Simulation summary

- Au3Zr5 (P4/mmm): PBEsol calculated VBM–CBM gap 0.00 eV
- Ag2MgSiO4 (I-4): TASK calculated VBM–CBM gap 1.95 eV
- fergusonite lutetium orthoniobate (C2/c), -2% axial strain in the [010] direction: HSE06 calculated VBM–CBM gap 5.29 eV
- yttrium oxide iodide (P4/nmm): HSE06+D3(BJ) calculated VBM–CBM gap 4.47 eV
- F6GaTl (R-3), (0001) biaxial strain, ε = +1.5%: GW (G₀W₀@HSE06) calculated VBM–CBM gap 6.83 eV
- HfLu2O6Sr (R-3), at the lattice parameters of SrLa2HfO6: DD-RSH-CAM calculated VBM–CBM gap 6.16 eV
- C4H3F2N (Pbca), pressure: 2 GPa: LDA calculated VBM–CBM gap 3.02 eV
- C7H3ClN2O2 (P-1), pressure: 1.5 GPa: r2SCAN+D3(BJ)-ATM calculated VBM–CBM gap 2.79 eV
- RbPbBi (P63mc): PBE0 calculated VBM–CBM gap 0.97 eV
- HfTa2C (Cmmm), Cmmm order with 67% unlike pairs: LDA calculated VBM–CBM gap 0.00 eV
- CoPt7 (I4/mmm), +1.6% biaxial strain in the (001) plane: r²SCAN calculated VBM–CBM gap 0.00 eV
- RuAl2 (I4/mmm), -1.5% biaxial strain in the (100) plane: SCAN calculated VBM–CBM gap 0.00 eV [experiment: unstrained RuAl2 (Fddd): band gap = 0.3 eV (polycrystal, 95% dense, Arrhenius fit of resistivity above 500 K)]